Simulation summary

We ran GFN1-xTB (tight binding) on WMo2S6 (space group Cm) (+0.75% uniaxial strain along [010]) (remark: doubtful: it relaxed to a cell whose proportions differ from the given one's by over 8%) and found that its E_strain is 0.485 meV atom⁻¹ and its uniaxial stress (+ tensile, − compressive) is 1.164 GPa.

We ran r2SCAN+D3(BJ) on Cd2AsCl (space group R3m) and found that its formation enthalpy is -0.48 eV per atom.

We ran LDA on Ta4NbW3C4 (space group Pm) and found that its mean density of states in a window of roughly ±0.4 eV centred on EF is 0.366 states/eV per atom.

We ran r2SCAN on Ag3CuIn8 (space group C222) (-2.4% uniaxial strain along [100]) (remark: doubtful) and found that its E_strain is 1.794 meV atom⁻¹.

We ran PBEsol on CoCu3 (space group R-3m) and found that its mean density of states in a window of roughly ±0.2 eV centred on EF is 0.657 states/eV per atom, its average Fermi velocity is 4.345 10⁵ m/s, its spin polarization around the Fermi energy is -49.61 %, its highest spin magnetic moment among all atomic sites is 1.495 μ_B, its Drude plasma energy ħω_p averaged over directions is 6.644 eV and its free-carrier plasma energy in the ab plane is 6.794 eV.

We ran LDA on silane (space group Cmcm) (on the lattice of GeH4) and found that its calculated band gap is 0.00 eV.

We ran PBE on IrCo (space group Pm) (-3% biaxial strain in the (010) plane, other dimensions held) and found that its total magnetic moment per atom is 0.70 μ_B/atom.

We ran PET-MAD-S 1.6+D3(BJ) (machine-learned potential) on GaAl3O6 (space group Cm) (+1% uniaxial strain along [100]) and found that its E_strain is 0.594 meV atom⁻¹ and its uniaxial stress (+ tensile, − compressive) is 1.977 GPa.

When LiBaMnF6 (space group Cc) is calculated with r2SCAN, the highest spin magnetic moment among all atomic sites is 3.740 μ_B.

When Pb2TiSnO6 (space group Fm-3m) (+2% uniaxial strain along [110], other dimensions held) is calculated with PBE (remark: doubtful), the directionally averaged hole effective mass (harmonic mean) is 1.914 m0.

When Li (space group Fm-3m) is calculated with r2SCAN, the mean density of states in a window of roughly ±0.4 eV centred on EF is 0.437 states/eV per atom.

When Hf3V2S2Se8 (space group P3m1) is calculated with PBE+D3(BJ), the total magnetic moment per atom is 0.14 μ_B/atom.

When 1T-platinum ditelluride (at 4.5 GPa) is calculated with PBE+D3(BJ), the volume is 22.8 A^3/atom. As measured, PtTe2 (P-3m1) at ambient pressure has a volume of 24.43 Å³/atom (diffraction).

We ran LDA on MnCoNi6 (space group P4/mmm) (-1.6% biaxial strain in the (001) plane) and found that its mean density of states in a window of roughly ±0.2 eV centred on EF is 1.263 states/eV per atom, its spin polarization around the Fermi energy is -54.18 % and its highest spin magnetic moment among all atomic sites is 3.113 μ_B.

We ran PBE+D3 on InGaTe2 (space group R3m) (remark: doubtful: the gap is so narrow that the bands may be crossed or inverted) and found that its calculated minimum direct energy gap is 0.131 eV.

When TaGe (space group Fm-3m) is calculated with optB86b-vdW, the Poisson's ratio (Hill) is 0.326, the polycrystalline P-wave velocity is 4.543 km s⁻¹, the polycrystalline transverse sound velocity is 2.311 km s⁻¹ and the Debye temperature (elastic) is 293.9 K.

We ran PBEsol on Pt2AgZn (space group Pmmm) (+2% biaxial strain in the (100) plane) and found that its unit cell dimension a is 2.776 Å, its lattice constant b is 3.742 Å, its c lattice constant is 5.873 Å, its calculated density is 15.34 g/cm3, its mean distance to the closest neighbouring atom is 2.721 Å and its minimum first-shell distance around Pt is 2.703 Å.

When BST50 (space group R3m) is calculated with WC, the calculated band gap is 2.07 eV. In experiments on Ba0.5Sr0.5TiO3 (alloy, Pm-3m), the optical gap is 3.05 eV (film, spin-coated at 5500 rpm on Si, annealed at 850 C, Tauc plot from reflectance).

When NiPt (space group Pm-3m) is calculated with LDA (VWN), the mean density of states in a window of roughly ±0.2 eV centred on EF is 1.761 states/eV per atom and the average Fermi velocity is 3.074 10⁵ m/s.

We ran MACE-MPA-0 (machine-learned potential) on TaMoN2 (space group P4/mmm) and found that its lowest ω_opt(Γ) (< 0 if imaginary) is -231.4 cm^-1.

When Sr2PbTiO6 (space group P4/mmm) is calculated with PBEsol, the volume is 13.5 A^3/atom.

We ran CHGNet 0.3.0 (machine-learned potential) on Ba2CeCu3O7 (space group Pmmm) and found that its volume is 14.0 A^3/atom.

We ran r2SCAN on MnCo6Pt (space group P4/mmm) and found that its total magnetic moment per atom is 1.85 μ_B/atom.

We ran GFN1-xTB (tight binding) on MoSSe (space group P-6m2) (+3% uniaxial strain along [11-20]) (remark: doubtful: it relaxed to a cell whose proportions differ from the given one's by over 8%) and found that its average electron effective mass is 0.81 m0.